Within PBE+D3, orthorhombic Sn₃ZnO₄ [Amm2, No. 38] is found to have a calculated band gap of 0.92 eV.

The (11-20) surface of PbSnSSe [R3m] (4.3 Å film) was studied in HSE06@PBE, where its ionization potential (IP) equals 5.14 eV.

Within DFT (PBE), the (110) face of orthorhombic ordered Zr₀.₅Ti₀.₅Si₂ [F222, No. 22] (thickness t = 8.5 Å) is found to have an electronic DOS in a window of about ±0.2 eV centered on the Fermi energy of 0.606 states/eV per atom.

Within hybrid DFT (HSE06), the (112̄0) face of trigonal InGa₂PAs₂ [P3m1, No. 156] (thickness t = 8.1 Å) is found to have a conduction band minimum below the vacuum level of 3.72 eV.

In the lab, Sb2Se3 (orthorhombic, Pbnm setting, Pnma) shows an ionisation energy of 5.13 eV ((100) face, XPS valence band edge and secondary electron cut-off). Within HSE06@PBE, a 2D sheet of orthorhombic Sb₂Se₃ [Pnma, No. 62] (1 ML) is found to have an ionization potential (IP) of 5.45 eV.

rhombohedral ordered Cd₀.₅Zn₀.₅Te₀.₅Se₀.₅ [R3m, No. 160] was studied in DFT (LDA), where its volume per atom equals 27.1 Å³ per atom.

Within PBE+D4, the (100) surface of SrI2 [Pnma] (6.3 Å film) is found to have a surface energy σ of 0.16 J/m^2.

Within DFT (r2SCAN), the (001) face of rock-salt CsI (thickness t = 3.8 Å) (remark: doubtful: it includes the strain energy of another functional's geometry) is found to have a surface energy σ of 0.09 J/m^2.

Within DFT (PBE), trigonal Sc₂GaN₃ [P3̄m1, No. 164] (remark: doubtful: it includes the strain energy of another functional's geometry) is found to have a ΔHf of -1.26 eV per atom.

Within DFT (PBEsol), the (110) surface of TaV4 [C2/m] (4.1 Å film) is found to have an electronic DOS in a window of about ±0.2 eV centered on the Fermi energy of 1.964 states/eV per atom.

In experiments on In2S3 (R-3c), the volume is 21.83 Å³/atom (diffraction). rhombohedral In₂S₃ [R3̄c, No. 167] was studied in PET-OMat-S (machine-learned potential), where its volume per atom equals 22.9 Å³ per atom.

A neutral V(O) center (site 3 of 3) in triclinic In₄O₃Te₃ [P1, No. 1] (relative to the pure elements, supercell of 30 atoms) was studied in DFT (PBEsol) (remark: doubtful: it relaxed to a cell whose proportions differ from the given one's by over 8%), where its defect formation energy equals 3.64 eV.